Calculated properties

With RPBE, we obtain for CoAg (space group P$\bar{6}$m2) a volume of 15.2 Å³/atom.

With r2SCAN meta-GGA, we obtain for Si$_{3}$Ge$_{3}$N$_{8}$ (space group Pm) a highest zone-centre vibration of the computed cell of 1020 cm⁻¹.

Calculations on the (010) surface of CdHgZnTe3 (space group Imm2) (9.0 Å film) with DFT-LDA (remark: doubtful: it includes the strain energy of another functional's geometry) yield a surface energy of 0.32 J/m2.

Calculations on Cs2MnH5F (space group I4mm, No. 107) with DFT (PBE) yield a volume of 21.0 Å³/atom.

With r2SCAN meta-GGA, we obtain for the (11$\bar{2}$0) surface of Pb$_{3}$Sn$_{2}$SSe$_{4}$ (space group R3m) (4.2 Å film) a mean distance to the nearest neighbour of 2.752 Å, a distance between the film's outermost nuclei of 2.247 Å and a shortest distance between two atoms of 2.642 Å.

With DFT (PBEsol), we obtain for a thin (110)-oriented layer of zinc sulfide (ZnS) (about 10 Å thick, with Se for the outermost S) a mean distance to the nearest neighbour of 2.300 Å, a height between the outermost atoms of 8.220 Å and a distance from a replaced site to the nearest atom of the rest of the film of 2.347 Å.

Calculations on the (110) surface of Fe$_{2}$CoNi (space group P4/mmm) (6.8 Å film) with DFT (PBE) yield a density of states within about 0.2 eV of the Fermi level of 1.117 states/eV per atom, a spin polarisation near the Fermi level of -47.94 % and a largest spin moment on one atom of 2.840 μB.

With HSEsol, we obtain for the (110) surface of cubic BaCl2 (space group Fm-3m) (7.7 Å film) a calculated smallest direct gap of 5.715 eV.

Calculations on a neutral Ti vacancy in TiO2 (space group Fd-3m) (24-atom cell, O-rich) with DFT-LDA (remark: doubtful: it includes the strain energy of another functional's geometry) yield a formation energy of 8.84 eV.

Calculations on GaInO3 (space group R32) with MACE-MPA-0 (machine-learned potential) yield a formation energy of -1.82 eV/atom.

With DFT (PBE), we obtain for K$_{2}$Al$_{2}$ZrO$_{6}$ (space group R$\bar{3}$m) a static dielectric constant of 11.8.

Calculations on Zn replacing Ga (ZnGa) in GaAlNP (space group R3m) (1 in 7) with DFT (PBE) yield a calculated gap between filled and empty levels of 0.000 eV.

Calculations on the (0001) surface of rhombohedral yttrium oxyfluoride (12.5 Å film) with DFT (PBE) yield a surface energy of 1.05 J/m2.

With DFT (PBEsol), we obtain for a neutral Na vacancy in Na2MnCl4 (space group Pbam) (28-atom cell) a mean outward shift of the defect site's first shell of neighbours of 0.073 Å and a largest shift of a host atom of 0.343 Å.

With DFT (PBEsol), we obtain for Pt replacing Ni (PtNi) in CsCl-type NiMn (25% Pt) a lattice constant a of 2.933 Å, a mean distance from the doped site to its 8 nearest neighbours of 2.540 Å and a change in volume per atom of 6.692 %.

Calculations on a sheet of In3GaSe3S (space group Pm) (1 layer) with PBEsol+D3(BJ) (remark: doubtful: it includes the strain energy of another functional's geometry) yield a formation energy of -0.38 eV/atom.

As measured, the (001) surface of TiC (Fm-3m) has a work function of 3.8 eV ((001) face, experiment quoted from Oshima et al.). Calculations on the (001) surface of rock-salt TiC (space group Fm-3m) (12.9 Å film) with SCAN yield a work function of 4.58 eV.

When the (111) surface of Cu2O (Pn-3m) is measured, the ionisation energy is 5.62 eV (cuprite, simple cubic, (111) face, 300 K, photoemission with 6 eV laser light). With DFT (PBE), we obtain for the (111) surface of cuprite (cuprous oxide) (9.9 Å film) an ionization energy of 4.85 eV.

With r2SCAN meta-GGA, we obtain for Al2SbAs (space group P-4m2) a shear modulus (Hill average) of 37.82 GPa, a Young's modulus (Hill average) of 94.91 GPa, an energy of mixing from AlAs and AlSb in the F-43m structure of 39.81 meV/atom, a Poisson's ratio (Hill average) of 0.255, a longitudinal speed of sound in a polycrystal of 5.367 km/s and a transverse speed of sound in a polycrystal of 3.079 km/s.

Calculations on Y2TaNbO8 (space group C2) with r2SCAN meta-GGA yield a hole mass (harmonic mean over directions) of 1.818 m_e and an energy of mixing from YTaO4 and YNbO4 in the C2/c structure of 0.305 meV/atom.

With r2SCAN meta-GGA, we obtain for ScAl2In3N6 (space group P2/m) a volume of 11.1 Å³/atom.

Experimentally, the (110) surface of AlSb (F-43m) has an electron affinity of 3.6 eV (single crystal, (110) face, 300 K). Calculations on the (110) surface of AlSb (space group F-43m) (15.2 Å film) with LAK yield an electron affinity of 4.09 eV.

Calculations on the (110) surface of HZO (HfZrO$_{4}$) (space group I4$_{1}$/a) (3.6 Å film) with DFT (PBE) yield a calculated band gap of 3.66 eV.

Calculations on the (010) surface of HfZrN$_{2}$ (space group C2/m) (4.8 Å film) with DFT (PBE) yield a mean distance to the nearest neighbour of 2.214 Å, a distance between the film's outermost nuclei of 3.092 Å and a shortest distance between two atoms of 2.191 Å.